Simulation summary

We ran r²SCAN on PdAuSn$_{2}$ (P$\bar{3}$m1, #164) and found that its elastic constant (C11) is 129 GPa, its elastic constant (C12) is 97.7 GPa, its elastic constant (C13) is 77.5 GPa, its elastic constant (C33) is 163 GPa, its elastic constant (C44) is 47.8 GPa and its elastic constant (C14) is 3.3 GPa. We ran r2SCAN+rVV10 on K$_{2}$NbI$_{8}$ (C2/m, #12) and found that its field gradient Vzz (K) is -1.71 ×10²¹ V/m², its field gradient's asymmetry (K) is 0.88, its quadrupole coupling size (K) is 2.49 MHz, its highest NQR line (K) is 1.40 MHz, its field gradient Vzz (Nb) is 3.15 ×10²¹ V/m² and its field gradient's asymmetry (Nb) is 0.84. When Ba$_{3}$Zn$_{4}$In$_{2}$ (C2/m, #12) is calculated with r²SCAN, the resistivity times mean free path along worst axis is 49.9 ×10⁻¹⁶ Ω m². When La$_{3}$NiRh$_{2}$In$_{2}$Sn (Amm2, #38) is calculated with r²SCAN, the mean Bader charge (La) is 1.38 e, the mean Bader charge (Ni) is -0.75 e, the mean Bader charge (Rh) is -1.32 e, the mean Bader charge (In) is -0.19 e and the mean Bader charge (Sn) is -0.37 e. We ran r2SCAN+rVV10 on K$_{5}$OBrCl$_{2}$ (Immm, #71) and found that its electrons per atom (filled shells, K 3p) is 6.0, its band centre from the valence band top (filled shells, K 3p) is -14.37 eV, its electrons per atom (filled shells, O 2p) is 5.4, its band centre from the valence band top (filled shells, O 2p) is -0.66 eV, its electrons per atom (filled shells, Br 4p) is 5.7 and its band centre from the valence band top (filled shells, Br 4p) is -3.95 eV. We ran r²SCAN on Y$_{3}$Ga$_{4}$ (Cmcm, #63) and found that its resistivity times mean free path along worst axis is 46.0 ×10⁻¹⁶ Ω m². When MgCu2-type ZrZn$_{2}$ is calculated with r²SCAN, the nearest neighbours (Zn–Zn) is 2.60 Å and the nearest neighbours (Zr–Zn) is 3.05 Å. When Ag$_{2}$Nb$_{4}$O$_{7}$(SeO$_{3}$)$_{4}$ (P$\bar{1}$, #2) is calculated with HSE, the calculated band gap is 3.08 eV. We ran r²SCAN on La2Au3Si3 (Pmmn) and found that its resistivity times mean free path along worst axis is 46.0 ×10⁻¹⁶ Ω m². We ran r2SCAN+U+rVV10 on NaCd2MnBr8 (P2/m) and found that its nearest neighbours (Mn–Br) is 2.49 Å, its nearest neighbours (Cd–Br) is 2.71 Å and its nearest neighbours (Na–Br) is 2.83 Å. We ran r²SCAN on Ni$_{7}$Si$_{3}$ (C2/m, #12) and found that its permittivity at 633 nm (ε1) is -3.9 and its permittivity at 633 nm (ε2) is 19. We ran r2SCAN+rVV10 on Bi2O2(TeO3) (Aem2) and found that its elastic constant (C44) is 39.8 GPa, its elastic constant (C55) is 26.2 GPa and its elastic constant (C66) is 30.6 GPa. When KZnInP2 (C2/m) is calculated with r2SCAN+rVV10, the volume is 25.3 Å³ per atom. When the 193Ir Mössbauer spectrum of Ti3Ir3Ge2Si (P-62m) is calculated with r²SCAN, the isomer shift against Ir metal (Ir) is 0.08 mm/s. When Ta$_{6}$RuRh (I4/mmm, #139) is calculated with r²SCAN, the field gradient Vzz (Ru) is -12.6 ×10²¹ V/m², the field gradient's asymmetry (Ru) is 0.00, the quadrupole coupling size (Ru) is 140 MHz, the highest NQR line (Ru) is 42.0 MHz, the field gradient Vzz (Rh) is -8.30 ×10²¹ V/m² and the field gradient's asymmetry (Rh) is 0.00. When Au$_{2}$Sb$_{3}$ (R$\bar{3}$m, #166) is calculated with r2SCAN+rVV10, the elastic constant (C11) is 115 GPa, the elastic constant (C12) is 54.1 GPa, the elastic constant (C13) is 61.9 GPa, the elastic constant (C33) is 98.0 GPa, the elastic constant (C44) is 41.8 GPa and the elastic constant (C14) is 24.4 GPa. When CaPdCuZn (R3m, #160) is calculated with r²SCAN, the interband ε2 (0.5 eV) is 76, the interband ε2 (0.75 eV) is 18, the interband ε2 (1 eV) is 8.2, the interband ε2 (1.25 eV) is 4.9, the interband ε2 (1.5 eV) is 3.4 and the interband ε2 (2 eV) is 3.9. When CuGaAl (F-43m) is calculated with r²SCAN, the mean Bader basin volume (Cu) is 20.4 Å³, the mean Bader basin volume (Ga) is 17.5 Å³ and the mean Bader basin volume (Al) is 8.8 Å³. When LaPdPtZn (R3m, #160) is calculated with r²SCAN, the states at Fermi level with spin-orbit coupling is 0.39 per eV per atom. When NaCaPuBr6 (P-31c) is calculated with HSE, the calculated band gap is 3.46 eV. When Rb2PdC2 (P-3m1) is calculated with r²SCAN, the r2SCAN gap without the coupling is 1.73 eV. Experiment gives it an optical gap of 2.77 eV (at the absorption edge's inflection point, at an unstated temperature, by diffuse reflectance, on a powder). We ran r2SCAN+rVV10 on BaSrAuN (Cmcm) and found that its mean Bader basin volume (Ba) is 26.2 Å³, its mean Bader basin volume (Sr) is 19.8 Å³, its mean Bader basin volume (Au) is 33.4 Å³ and its mean Bader basin volume (N) is 20.4 Å³. When LiBaP (P$\bar{6}$m2, #187) is calculated with HSE, the calculated least direct gap is 1.36 eV and the calculated band gap with spin-orbit coupling is 1.36 eV. We ran r²SCAN on Ba2Mg12Si7 (P-3) and found that its bulk over shear modulus is 1.23, its longitudinal sound speed is 6.36 km/s, its transverse sound speed is 3.97 km/s, its mean sound speed is 4.37 km/s, its Debye temperature is 464 K and its minimum lattice thermal conductivity is 1.0 W/(m K). When MgNbCo$_{2}$ (Fm$\bar{3}$m, #225) is calculated with r²SCAN, the reflectance (450 nm) is 57 %, the reflectance (550 nm) is 58 %, the reflectance (633 nm) is 56 % and the reflectance (650 nm) is 56 %. When C$_{7}$H$_{4}$CuN$_{4}$O$_{3}$ (P$\bar{1}$, #2) is calculated with r2SCAN+rVV10, the field gradient Vzz (Cu) is -18.5 ×10²¹ V/m², the field gradient's asymmetry (Cu) is 0.08, the quadrupole coupling size (Cu) is 98.3 MHz and the highest NQR line (Cu) is 49.2 MHz. We ran r²SCAN on RaPt$_{2}$O$_{6}$ (P$\bar{3}$1m, #162) and found that its electrons per atom (filled shells, Pt 5d) is 7.3, its band centre from the Fermi level (filled shells, Pt 5d) is -4.56 eV, its electrons per atom (filled shells, O 2p) is 4.9 and its band centre from the Fermi level (filled shells, O 2p) is -3.49 eV. When U (Cmcm) is calculated with r²SCAN, the resistivity times mean free path along worst axis is 6.00 ×10⁻¹⁶ Ω m². We ran r²SCAN on Ti$_{2}$Zn$_{5}$Ge (Pbam, #55) and found that its electrons per atom (filled shells, Ti 3d) is 3.4, its band centre from the Fermi level (filled shells, Ti 3d) is -1.61 eV, its electrons per atom (filled shells, Zn 3d) is 10, its band centre from the Fermi level (filled shells, Zn 3d) is -7.54 eV, its electrons per atom (filled shells, Ge 4s) is 1.6 and its band centre from the Fermi level (filled shells, Ge 4s) is -9.12 eV. We ran r2SCAN+U on BaCoF4 (Cc) and found that its bulk modulus is 61 GPa. We ran r2SCAN+U+rVV10 on Tl$_{2}$Mn$_{3}$Cl$_{8}$ (C2/m, #12) and found that its net moment is 0.00 μB per atom. When Mn$_{2}$RuSn (I$\bar{4}$m2, #119) is calculated with r²SCAN, the energy of formation is -0.20 eV per atom.